WMo2VTe8 (space group Pm), -1.2% biaxial strain in the (001) plane by r2SCAN+rVV10 → calculated band gap 0.0 eV
Hf2ZrTiO8 (space group I-4), +1.2% biaxial strain in the (100) plane by CHGNet 0.3.0+D3(BJ) (machine-learned potential) → volume 11 Å³ per atom
cubic aluminum nitride (AlN) (space group F-43m, #216), (001)-plane biaxial strain: +1.6% by MEAM (force field) → volume 10 Å³ per atom [measured: unstrained AlN (P63mc): volume = 10.43 Å³/atom (diffraction)]
SnSi3O8 (space group P2/m), Pm order by r2SCAN+D3(BJ) (remark: doubtful: it includes the strain energy of another functional's geometry) → energy relative to the P2/m order 0.011 meV/atom